First-principles data

| Formula | Space group | Case | Method | Remark | Result | expt. |
|---|---|---|---|---|---|---|
| antifluorite Li2Te | - | ε_[111] = -1.2%, uniaxial | PBEsol on HSE06 bands + spin-orbit coupling | - | spherically averaged electron mobility μ_n (300 K) 126.9 cm2/V·s; μ_n (∥ stress, 300 K) 128.2 cm2/V·s; μ_n (⊥ stress, avg., 300 K) 126.2 cm2/V·s; p-type carrier mobility at room temperature (orientational average) 55.46 cm2/V·s; hole mobility along the stress direction at room temperature 82.96 cm2/V·s; 300 K mobility of holes averaged over directions perpendicular to the stress 41.70 cm2/V·s | - |
| ordered In0.5Ga0.5N | R3m | - | PBEsol on HSE06 bands + spin-orbit coupling | - | spherically averaged electron mobility μ_n (300 K) 2593 cm2/V·s; electron mobility in the ab plane at room temperature 2497 cm2/V·s; electron mobility (∥ c, 300 K) 2785 cm2/V·s; μ_n (∥ stress, 300 K) 2785 cm2/V·s; μ_n (⊥ stress, avg., 300 K) 2497 cm2/V·s; p-type carrier mobility at room temperature (orientational average) 86.45 cm2/V·s | - |
| AlInPAs | P3m1 | - | PBEsol on HSE06 bands + spin-orbit coupling | - | spherically averaged electron mobility μ_n (300 K) 825.6 cm2/V·s; electron mobility in the ab plane at room temperature 889.3 cm2/V·s; electron mobility (∥ c, 300 K) 698.4 cm2/V·s; directionally averaged electron mobility in the plane of the applied strain at room temperature 889.3 cm2/V·s; electron mobility perpendicular to the strained plane at room temperature 698.4 cm2/V·s; p-type carrier mobility at room temperature (orientational average) 187.6 cm2/V·s | - |
| AlBaGeH | P3m1 | at a pressure of 2 GPa | PBEsol on HSE06 bands + spin-orbit coupling | - | spherically averaged electron mobility μ_n (300 K) 154.5 cm2/V·s; electron mobility in the ab plane at room temperature 200.7 cm2/V·s; electron mobility (∥ c, 300 K) 62.08 cm2/V·s; p-type carrier mobility at room temperature (orientational average) 184.2 cm2/V·s; basal-plane hole mobility at room temperature 227.6 cm2/V·s; μ_h (∥ c, 300 K) 97.39 cm2/V·s | - |
| zinc-blende CdTe | F-43m | ε_[001] = +3%, uniaxial | PBEsol on HSE06 bands + spin-orbit coupling | - | spherically averaged electron mobility μ_n (300 K) 1293 cm2/V·s; μ_n (∥ stress, 300 K) 1290 cm2/V·s; μ_n (⊥ stress, avg., 300 K) 1295 cm2/V·s; p-type carrier mobility at room temperature (orientational average) 135.6 cm2/V·s; hole mobility along the stress direction at room temperature 101.6 cm2/V·s; 300 K mobility of holes averaged over directions perpendicular to the stress 152.5 cm2/V·s | unstrained CdTe (F-43m): electron mobility = 1000 cm²/(V s) (298 K); unstrained CdTe (zinc blende, F-43m): hole mobility = 100 cm²/(V s) (approximate) |
| rock-salt CaS | - | (001)-plane biaxial strain: +0.75% | PBEsol on HSE06 bands + spin-orbit coupling | - | spherically averaged electron mobility μ_n (300 K) 76.18 cm2/V·s; directionally averaged electron mobility in the plane of the applied strain at room temperature 78.01 cm2/V·s; electron mobility perpendicular to the strained plane at room temperature 72.51 cm2/V·s | - |
| zinc-blende AlP | F-43m | shear strain of +2.4% between the [110] and [001] directions | PBEsol on HSE06 bands + spin-orbit coupling | - | spherically averaged electron mobility μ_n (300 K) 498.7 cm2/V·s; p-type carrier mobility at room temperature (orientational average) 189.7 cm2/V·s | unstrained AlP (zincblende, F-43m): electron mobility = 80 cm²/(V s) (300 K, intrinsic) |
| BP | P-6m2 | - | PBEsol on HSE06 bands + spin-orbit coupling | - | spherically averaged electron mobility μ_n (300 K) 908.0 cm2/V·s; electron mobility in the ab plane at room temperature 1273 cm2/V·s; electron mobility (∥ c, 300 K) 178.1 cm2/V·s; p-type carrier mobility at room temperature (orientational average) 426.5 cm2/V·s; basal-plane hole mobility at room temperature 601.2 cm2/V·s; μ_h (∥ c, 300 K) 77.02 cm2/V·s | BP (F-43m): electron mobility = 40 cm²/(V s) (300 K); BP (sphalerite, F-43m): hole mobility = 70 cm²/(V s) (300 K, low-temperature form); BP (zincblende, F-43m): electron mobility = 40 cm²/(V s) (300 K, approximate), electron mobility = 120 cm²/(V s) |
| zinc-blende Si0.5Ge0.5 | - | - | PBEsol on HSE06 bands + spin-orbit coupling | - | spherically averaged electron mobility μ_n (300 K) 881.5 cm2/V·s; directionally averaged electron mobility in the plane of the applied strain at room temperature 881.5 cm2/V·s; electron mobility perpendicular to the strained plane at room temperature 881.5 cm2/V·s; p-type carrier mobility at room temperature (orientational average) 1291 cm2/V·s; hole mobility at room temperature averaged over directions in the strained plane 1291 cm2/V·s; mobility of holes along the normal to the strained plane at room temperature 1291 cm2/V·s | - |
| α-MgH2 | P42/mnm | +1% uniaxial strain along [110] | PBEsol on HSE06 bands + spin-orbit coupling | - | spherically averaged electron mobility μ_n (300 K) 293.6 cm2/V·s; μ_n (∥ stress, 300 K) 352.1 cm2/V·s; μ_n (⊥ stress, avg., 300 K) 264.3 cm2/V·s | - |
| ZnBeSe2 | R3m | (0001)-plane biaxial strain: +0.5% | PBEsol on HSE06 bands + spin-orbit coupling | - | spherically averaged electron mobility μ_n (300 K) 170.9 cm2/V·s; directionally averaged electron mobility in the plane of the applied strain at room temperature 159.3 cm2/V·s; electron mobility perpendicular to the strained plane at room temperature 194.1 cm2/V·s; p-type carrier mobility at room temperature (orientational average) 133.5 cm2/V·s; hole mobility at room temperature averaged over directions in the strained plane 171.5 cm2/V·s; mobility of holes along the normal to the strained plane at room temperature 57.58 cm2/V·s | - |
| cubic Rb2S | - | at a pressure of 6 GPa | PBEsol on HSE06 bands + spin-orbit coupling | - | spherically averaged electron mobility μ_n (300 K) 95.14 cm2/V·s | - |
| MgO | Fm-3m | - | PBEsol on HSE06 bands + spin-orbit coupling | - | spherically averaged electron mobility μ_n (300 K) 295.2 cm2/V·s | electron mobility = 10 cm²/(V s) |
| Na2Te | Fm-3m | ε_[110] = +0.8%, uniaxial | PBEsol on HSE06 bands + spin-orbit coupling | - | spherically averaged electron mobility μ_n (300 K) 128.8 cm2/V·s; μ_n (∥ stress, 300 K) 128.8 cm2/V·s; μ_n (⊥ stress, avg., 300 K) 128.9 cm2/V·s | - |
| NaInSe2 | R-3m | +1.2% biaxial strain in the (0001) plane | PBEsol on HSE06 bands + spin-orbit coupling | - | spherically averaged electron mobility μ_n (300 K) 75.05 cm2/V·s; directionally averaged electron mobility in the plane of the applied strain at room temperature 83.05 cm2/V·s; electron mobility perpendicular to the strained plane at room temperature 59.05 cm2/V·s | - |
| YGaN2 | P-4m2 | - | PBEsol on HSE06 bands + spin-orbit coupling | doubtful | spherically averaged electron mobility μ_n (300 K) 504.6 cm2/V·s; electron mobility in the ab plane at room temperature 493.3 cm2/V·s; electron mobility (∥ c, 300 K) 527.1 cm2/V·s | - |
| rhombohedral Al4C3 | R-3m | at a pressure of 4 GPa | PBEsol on HSE06 bands + spin-orbit coupling | - | spherically averaged electron mobility μ_n (300 K) 273.9 cm2/V·s; electron mobility in the ab plane at room temperature 339.9 cm2/V·s; electron mobility (∥ c, 300 K) 141.8 cm2/V·s; p-type carrier mobility at room temperature (orientational average) 22.24 cm2/V·s; basal-plane hole mobility at room temperature 28.04 cm2/V·s | - |
| zinc-blende InP | F-43m | -1% biaxial strain in the (110) plane | PBEsol on HSE06 bands + spin-orbit coupling | - | spherically averaged electron mobility μ_n (300 K) 3655 cm2/V·s; directionally averaged electron mobility in the plane of the applied strain at room temperature 3607 cm2/V·s; electron mobility perpendicular to the strained plane at room temperature 3751 cm2/V·s; p-type carrier mobility at room temperature (orientational average) 222.2 cm2/V·s; hole mobility at room temperature averaged over directions in the strained plane 284.5 cm2/V·s; mobility of holes along the normal to the strained plane at room temperature 97.49 cm2/V·s | unstrained InP (cubic, F-43m): electron mobility = 4600 cm²/(V s) (300 K), hole mobility = 150 cm²/(V s) (300 K) |
| AlBN2 | R3m | (0001)-plane biaxial strain: +0.8% | PBEsol on HSE06 bands + spin-orbit coupling | - | spherically averaged electron mobility μ_n (300 K) 232.1 cm2/V·s; directionally averaged electron mobility in the plane of the applied strain at room temperature 192.2 cm2/V·s; electron mobility perpendicular to the strained plane at room temperature 311.9 cm2/V·s; p-type carrier mobility at room temperature (orientational average) 34.79 cm2/V·s; hole mobility at room temperature averaged over directions in the strained plane 47.07 cm2/V·s; mobility of holes along the normal to the strained plane at room temperature 10.25 cm2/V·s | - |
| BeTe | F-43m | ε_[111] = -0.5%, uniaxial | PBEsol on HSE06 bands + spin-orbit coupling | - | spherically averaged electron mobility μ_n (300 K) 459.7 cm2/V·s; μ_n (∥ stress, 300 K) 443.3 cm2/V·s; μ_n (⊥ stress, avg., 300 K) 467.9 cm2/V·s; p-type carrier mobility at room temperature (orientational average) 694.8 cm2/V·s; hole mobility along the stress direction at room temperature 995.1 cm2/V·s; 300 K mobility of holes averaged over directions perpendicular to the stress 544.6 cm2/V·s | unstrained BeTe (zincblende, F-43m): hole mobility = 20 cm²/(V s) (298 K) |
| BaS3 | P-421m | (110)-plane biaxial strain: -2% | PBEsol on HSE06 bands + spin-orbit coupling | - | spherically averaged electron mobility μ_n (300 K) 28.37 cm2/V·s; directionally averaged electron mobility in the plane of the applied strain at room temperature 19.55 cm2/V·s; electron mobility perpendicular to the strained plane at room temperature 46.01 cm2/V·s | - |
| ZnSiN2 | R-3m | (11-20)-plane biaxial strain: -2% | PBEsol on HSE06 bands + spin-orbit coupling | - | spherically averaged electron mobility μ_n (300 K) 172.4 cm2/V·s; directionally averaged electron mobility in the plane of the applied strain at room temperature 164.2 cm2/V·s; electron mobility perpendicular to the strained plane at room temperature 188.6 cm2/V·s; p-type carrier mobility at room temperature (orientational average) 76.64 cm2/V·s; hole mobility at room temperature averaged over directions in the strained plane 89.57 cm2/V·s; mobility of holes along the normal to the strained plane at room temperature 50.77 cm2/V·s | - |
| rutile GeO2 | P42/mnm | - | PBEsol on HSE06 bands + spin-orbit coupling | - | spherically averaged electron mobility μ_n (300 K) 394.3 cm2/V·s; electron mobility in the ab plane at room temperature 347.9 cm2/V·s; electron mobility (∥ c, 300 K) 487.0 cm2/V·s; directionally averaged electron mobility in the plane of the applied strain at room temperature 347.9 cm2/V·s; electron mobility perpendicular to the strained plane at room temperature 487.0 cm2/V·s | - |
| ordered Sc0.5Al0.5N | P3m1 | (0001)-plane biaxial strain: +0.8% | PBEsol on HSE06 bands + spin-orbit coupling | - | spherically averaged electron mobility μ_n (300 K) 314.3 cm2/V·s; directionally averaged electron mobility in the plane of the applied strain at room temperature 393.5 cm2/V·s; electron mobility perpendicular to the strained plane at room temperature 155.7 cm2/V·s | - |
| Al2PSb | P-4m2 | - | PBEsol on HSE06 bands + spin-orbit coupling | - | spherically averaged electron mobility μ_n (300 K) 675.0 cm2/V·s; electron mobility in the ab plane at room temperature 602.9 cm2/V·s; electron mobility (∥ c, 300 K) 819.3 cm2/V·s; μ_n (∥ stress, 300 K) 819.3 cm2/V·s; μ_n (⊥ stress, avg., 300 K) 602.9 cm2/V·s; p-type carrier mobility at room temperature (orientational average) 654.1 cm2/V·s | - |
| ordered In0.5Sc0.5N | P-4m2 | - | PBEsol on HSE06 bands + spin-orbit coupling | - | spherically averaged electron mobility μ_n (300 K) 600.0 cm2/V·s; electron mobility in the ab plane at room temperature 651.3 cm2/V·s; electron mobility (∥ c, 300 K) 497.5 cm2/V·s; p-type carrier mobility at room temperature (orientational average) 44.01 cm2/V·s; basal-plane hole mobility at room temperature 41.01 cm2/V·s; μ_h (∥ c, 300 K) 50.02 cm2/V·s | - |
| AlBP2 | P3m1 | - | PBEsol on HSE06 bands + spin-orbit coupling | - | spherically averaged electron mobility μ_n (300 K) 618.7 cm2/V·s; electron mobility in the ab plane at room temperature 557.6 cm2/V·s; electron mobility (∥ c, 300 K) 740.8 cm2/V·s; p-type carrier mobility at room temperature (orientational average) 285.1 cm2/V·s; basal-plane hole mobility at room temperature 350.8 cm2/V·s; μ_h (∥ c, 300 K) 153.6 cm2/V·s | - |
| hexagonal Li3P | P63/mmc | +1% biaxial strain in the (11-20) plane | PBEsol on HSE06 bands + spin-orbit coupling | - | spherically averaged electron mobility μ_n (300 K) 231.8 cm2/V·s; directionally averaged electron mobility in the plane of the applied strain at room temperature 239.8 cm2/V·s; electron mobility perpendicular to the strained plane at room temperature 215.9 cm2/V·s; p-type carrier mobility at room temperature (orientational average) 51.16 cm2/V·s; hole mobility at room temperature averaged over directions in the strained plane 32.12 cm2/V·s; mobility of holes along the normal to the strained plane at room temperature 89.24 cm2/V·s | - |
| antifluorite Na2S | - | at a pressure of 3 GPa | PBEsol on HSE06 bands + spin-orbit coupling | - | spherically averaged electron mobility μ_n (300 K) 108.9 cm2/V·s | - |
| InNaO2 | R-3m | ε_[0001] = -2.25%, uniaxial | PBEsol on HSE06 bands + spin-orbit coupling | - | spherically averaged electron mobility μ_n (300 K) 211.5 cm2/V·s; μ_n (∥ stress, 300 K) 169.3 cm2/V·s; μ_n (⊥ stress, avg., 300 K) 232.6 cm2/V·s | - |
| CuAu-ordered GaAlN2 | P-4m2 | +0.8% biaxial strain in the (001) plane | PBEsol on HSE06 bands + spin-orbit coupling | doubtful | spherically averaged electron mobility μ_n (300 K) 1044 cm2/V·s; directionally averaged electron mobility in the plane of the applied strain at room temperature 1122 cm2/V·s | Al0.5Ga0.5N (alloy, P63mc): electron mobility = 33.6 cm²/(V s) (film, doped, 1.4e+18 carriers per cm³, 295 K, Hall mobility, van der Pauw Hall effect) |
| rutile SnO2 | P42/mnm | - | PBEsol on HSE06 bands + spin-orbit coupling | - | spherically averaged electron mobility μ_n (300 K) 346.9 cm2/V·s; electron mobility in the ab plane at room temperature 298.4 cm2/V·s; electron mobility (∥ c, 300 K) 443.9 cm2/V·s; directionally averaged electron mobility in the plane of the applied strain at room temperature 298.4 cm2/V·s; electron mobility perpendicular to the strained plane at room temperature 443.9 cm2/V·s | electron mobility = 240 cm²/(V s) (approximate), electron mobility = 260 cm²/(V s) |